| Formula | Symmetry | Functional | Formation energy per atom [eV atom⁻¹] | observed |
|---|---|---|---|---|
| Hf2Te | I4/mmm | r²SCAN+rVV10 | -0.38 | - |
| Sr₂CdAs₂ | Cmc2₁ | r²SCAN | -1.15 | - |
| BaBe₂Ge₂ | I4/mmm | GGA-PBE | -0.18 | - |
| BiIrWO₆ | Pna2₁ | r²SCAN | -1.59 | - |
| La2PaPO4 | R-3m | r²SCAN | -3.42 | - |
| Na₂Pt₂O₃ | P4₁2₁2 | r²SCAN | -0.94 | - |
| MgSnI₄ | P3m1 | r²SCAN+rVV10 | -0.82 | - |
| ThNi5 | P6/mmm | r²SCAN | -0.36 | formation enthalpy -0.3607 eV/atom (high-temperature direct synthesis calorimetry) |